Computed values

Tl2Ba2O5 (Pnma) by r²SCAN, of the electrons alone, at long wavelengths => refractive index 2.340, birefringence 0.108
TlAlS2 (#140) by r²SCAN+rVV10 => formation energy -1.01 eV/atom
CdTiO3 (#62) by r²SCAN with independent particles and HSE06's gap, at 589 nm => birefringence at 589 nm, if that lies below the direct gap 0.021, refractive index at 589 nm, if that lies below the direct gap 2.47
PtI4 (Cmmm) by rev-vdW-DF2 => density 7.01 g/cm³, energy above competing phases 39 meV/atom, states at Fermi level 0.44 per eV per atom [experiment: PtI4 (I41/a): density = 6.064 g/cm³]
BaCuGe (P63/mmc) by r²SCAN => width of the clear window above the lowest plasmon 0.00 eV, width of the hyperbolic range of photon energy 0.18 eV, chroma C* 34, lightness L* 80, redness a* -7, yellowness b* 33
Pt2SbTe (#160) by r²SCAN+rVV10, from the Fermi surface => mean plasma frequency 6.53 eV
Li2PdAu (#139) by r²SCAN => volume 14.1 Å³/atom
B2 KH by rev-vdW-DF2 => volume 18.9 Å³/atom [experiment: KH (Fm-3m): volume = 23.15 Å³/atom (diffraction)]
ordered ZrSb0.5P0.5 (#194) by r²SCAN => formation energy -1.29 eV/atom
YPt2Te6 (#164) by rev-vdW-DF2 => formation energy -0.63 eV/atom
CaYTl2 (#225) by PBE => volume 28.4 Å³/atom
Cu2P (#225) by anisotropic Eliashberg theory in r²SCAN => superconducting temperature by anisotropic Eliashberg theory in r2SCAN 0.0 K
CoPdTe4 (C2/m) by r²SCAN+rVV10 => density 7.94 g/cm³, energy above competing phases 8 meV/atom, cohesive energy 3.50 eV/atom, states at Fermi level 0.31 per eV per atom
Cs2TiGe3O9 (#176) by r²SCAN+rVV10 => volume 15.4 Å³/atom [experiment: volume = 15.46 Å³/atom (diffraction)]
Ti3SnH (#194) by r²SCAN => magnetic moment 0.33 μB/atom
CeS2 (Fm-3m) by r²SCAN, fully quasi-harmonic => mean linear thermal expansion at 300 K in the full quasi-harmonic approximation by r2SCAN 12.3 10⁻⁶/K
alpha-LiAlSi2O6 by r²SCAN => density 3.17 g/cm³, energy above competing phases 7 meV/atom, cohesive energy 6.18 eV/atom [experiment: density = 3.18 g/cm³ (spodumene, specific gravity)]
Ba2PtHfO6 (#225) by the Bethe-Salpeter equation (on r²SCAN's bands) => binding energy of the lowest singlet exciton by the Bethe-Salpeter equation 0.858 eV, height of the lowest singlet exciton above the lowest triplet 358.0 meV
AgRa2O3 (#12) by r²SCAN => density 8.53 g/cm³, energy above competing phases -57 meV/atom, cohesive energy 4.29 eV/atom
K6MnSe4 (P63mc) by r²SCAN+rVV10 => calculated least direct gap 1.86 eV
Ba3SnS4 (R3m) by r²SCAN => electronic permittivity 5.25, lowest optical vibration at Γ 51 cm⁻¹, highest vibration at Γ, with the longitudinal shift 270 cm⁻¹, mean frequency of the polar vibrations 112 cm⁻¹
Sn4SeBr6 (#8) by r²SCAN+rVV10 => volume 30.3 Å³/atom
CsBa2AsH2 (#164) by r²SCAN+D3 => magnetic moment 0.00 μB/atom
LiMgIrH6 (F-43m) by r²SCAN => magnetic moment 0.00 μB/atom